{"compound": "cubic NbN", "method": "LDA", "heat of formation [eV/atom]": -1.43, "observed": "NbN (hexagonal): formation enthalpy = -56.8 kcal/mol"}
{"compound": "Au1 Hg1", "space_group": "P6₃/mmc", "method": "PET-OMat-S (machine-learned potential)", "C11 [GPa]": 56.23, "C12 [GPa]": 61.93, "C13 [GPa]": 40.00, "C33 [GPa]": 144.7, "C44 [GPa]": 14.27}
{"compound": "Li1 Na1 Nb2 O6", "space_group": "R3", "system": "under biaxial strain of +3.6% in the (0001) plane, other dimensions fixed", "method": "PET-MAD-S 1.6 (machine-learned potential)", "strain energy [meV per atom]": 18.98, "average in-plane stress (σxx + σyy)/2 (tensile > 0) [GPa]": 6.622}
{"compound": "Ga1 In1 O6 Sc2", "space_group": "P6̄m2", "method": "r2SCAN+rVV10", "remark": "doubtful", "hole conductivity effective mass (directional harmonic mean) [mₑ]": 1.214}
{"compound": "Al3 B5 N8", "space_group": "P3m1", "method": "r2SCAN", "electron band mass [mₑ]": 0.56}
{"compound": "BiPd", "space_group": "Cmc21", "method": "r2SCAN", "density of electronic states g(E) within roughly 0.4 eV on either side of the Fermi level [states/eV per atom]": 0.449}
{"compound": "enargite (Cu₃AsS₄)", "system": "under biaxial strain of +1.6% in the (001) plane, other dimensions fixed", "method": "r2SCAN", "strain energy [meV per atom]": 4.794, "average in-plane stress (σxx + σyy)/2 (tensile > 0) [GPa]": 2.842}
{"compound": "HgAl2S4", "space_group": "Fd-3m", "method": "PBE", "remark": "doubtful", "total (electronic + ionic) dielectric constant": 14.9}
{"compound": "rock salt HfN", "space_group": "Fm3̄m", "method": "PW91", "average volume per atom [Å3/atom]": 11.7, "observed": "volume = 11.53 Å³/atom (diffraction)"}
{"compound": "Ge1 S1", "system": "nanosheet, in-plane strain: +1.5%, biaxial", "method": "PBEsol", "strain energy [meV per atom]": 3.390, "average in-plane stress σ2D (+ tensile, − compressive) [N/m]": 0.922}
{"compound": "Fe1 Ni7", "space_group": "Cmmm", "system": "uniaxial strain ∥ [001]: -1.2%", "method": "EAM (force field)", "average volume per atom [Å3/atom]": 10.9}
{"compound": "Hf3 O8 Zr1", "space_group": "Cmmm", "system": "strained +3.6% in shear between [001] and [100]", "method": "PBE0@PBE", "theoretical minimum vertical band gap [eV]": 6.365}